crystal; space group; system; method; remark; result; observed
AlGaCu₂O₄; #164; -; PBEsol; -; "elastic constant C33 538.6 GPa; elastic constant C44 33.54 GPa; Poisson's ratio (Hill average) 0.321; longitudinal speed of sound in a polycrystal 6.846 km/s; transverse speed of sound in a polycrystal 3.514 km/s; elastic Debye temperature 536.2 K"; -
CaAg2In; P4/mmm; -; GAM; doubtful; mean Fermi velocity 7.470 10⁵ m/s; -
epsilon1-Cu₃Ge; #59; -0.5% axial strain in the [001] direction; r2SCAN; without LO-TO splitting; highest zone-center phonon 240 cm-1; -
stannite-type HgCu₂SiTe₄; -; under biaxial strain of +1% in the (110) plane; HSE06; -; calculated band gap 0.8 eV; -
ScAu2NiB; P4/mmm; -; SevenNet-0 (machine-learned potential); -; lowest optical phonon at the zone centre (negative if imaginary) -247.0 cm⁻¹; -
ZnS; P3m1; +1% biaxial strain in the (10-10) plane; DD-r2SCANH; -; calculated smallest direct gap 3.793 eV; unstrained ZnS (sphalerite, F-43m): band gap 3.7 eV (0 K)
Cu₃P; #182; -; r2SCAN; -; volume 14 Å³/atom; Cu3P (P63cm): volume 12.48 Å³/atom (diffraction)
CdZnSeTe; I212121; -; r2SCAN; doubtful; static dielectric constant 11; -
HfSrO₃; #63; -; GW (G0W0 from HSE06); -; calculated band gap 5.1 eV; HfSrO3 (cubic perovskite, Pm-3m): band gap 6.1 eV
TiIn; P4/mmm; on the lattice of TiAl; optB88-vdW; -; "density of states within about 0.2 eV of the Fermi level 0.708 states/eV per atom; mean Fermi velocity 3.897 10⁵ m/s; Drude plasma energy (mean over directions) 4.564 eV; Drude plasma energy (in the basal plane) 4.973 eV; Drude plasma energy (along c) 3.608 eV; resistivity times mean free path, ρλ (mean over directions) 10.60 10⁻¹⁶ Ω m²"; -
tetragonal GaAgS₂; -; -; MACE-MPA-0 (machine-learned potential); -; volume 22 Å³/atom; volume 21.30 Å³/atom (diffraction)
BaLaCuS4; I4mm; -; MACE-MPA-0 (machine-learned potential); without LO-TO splitting; highest zone-center phonon 302 cm-1; -
LaCN₂F; #63; -; SCAN; doubtful: it includes the strain energy of another functional's geometry; formation energy -2.0 eV/atom; -
Cd7S2Se3Te2; R3m; -; AM05; doubtful: it includes the strain energy of another functional's geometry; formation energy -0.5 eV/atom; -
RhPt2Zn; Cmmm; -; rev-vdW-DF2; -; calculated band gap 0.0 eV; -
K2AcYSe4; P2/m; -; PBEsol; -; bulk modulus 35 GPa; -
NbV₅C₂N₄; #38; -; MACE-MPA-0 (machine-learned potential); -; volume 10 Å³/atom; -
Al₃Li₂NiY₃; #189; -; vdW-DF-cx; -; magnetic moment 0.0 μB/atom; -
Li₂RbSb; #225; -; r2SCAN; -; hole mass (harmonic mean over directions) 0.266 m_e; -
Al₂GaBSb₄; #6; -; SevenNet-l3i5 (machine-learned potential); -; volume 27 Å³/atom; -
Bi₄MgO₈; #2; under biaxial strain of +1% in the (001) plane; GW (G0W0 from HSE06); -; calculated band gap 2.5 eV; -
BiAgCaSr; #216; -; LDA; -; "longitudinal speed of sound in a polycrystal 3.328 km/s; transverse speed of sound in a polycrystal 1.844 km/s; elastic Debye temperature 202.3 K"; -
InYSSe; #160; -; PET-OMat-S (machine-learned potential); -; "shear modulus (Hill average) 14.19 GPa; Young's modulus (Hill average) 36.31 GPa; elastic constant C11 62.87 GPa; elastic constant C12 18.24 GPa; elastic constant C13 12.65 GPa; elastic constant C33 40.79 GPa"; -
GaBi₂O₄F; #12; -; B1WC; -; calculated smallest direct gap 3.388 eV; -
Rb2LiTcO4; I-4; -; PBEsol; without LO-TO splitting; highest zone-center phonon 801 cm-1; -
ZnPt₂TiLa; #119; under biaxial strain of +1.5% in the (100) plane; r2SCAN+SOC; -; density of states within about 0.2 eV of the Fermi level 0.921 states/eV per atom; -
GaAgSeTe; #24; -; HSE06; -; "lattice constant a 6.122 Å; lattice constant b 6.320 Å; lattice constant c 11.56 Å; density 5.705 g/cm³; mean distance to the nearest neighbour 2.557 Å; mean distance from Se to its 4 nearest neighbours 2.580 Å"; -
GaIn₄AsSb₄; #44; under biaxial strain of +1.2% in the (001) plane; r2SCAN; without LO-TO splitting; highest zone-center phonon 205 cm-1; -
NiPtCo₂; #139; biaxially strained by -3% in the (100) plane, cell otherwise fixed; HSE06; -; "density of states within about 0.2 eV of the Fermi level 0.439 states/eV per atom; spin polarisation near the Fermi level -54.60 %; largest spin moment on one atom 2.248 μB; energy relative to the unstrained cell 24.60 meV/atom; mean in-plane stress, positive in tension -11.02 GPa"; -
IrTiP; #216; -; WC; -; lowest optical phonon at the zone centre (negative if imaginary) 257.3 cm⁻¹; -
Sc2HfO5; C2/c; -; r2SCAN; -; "density 5.860 g/cm³; mean distance to the nearest neighbour 2.044 Å; lattice constant a 10.77 Å; lattice constant b 5.348 Å; lattice constant c 7.378 Å; β of the conventional cell 111.6 °"; -
MoZrN₂; #149; in the TiMoN₂ lattice; PBEsol; -; "resistivity from phonons at 300 K (in the basal plane) 33.95 μΩ cm; resistivity from phonons at 300 K (along c) 39.25 μΩ cm; electron-phonon coupling constant λ 0.478; electrons' mean free path at 300 K 6.541 nm"; -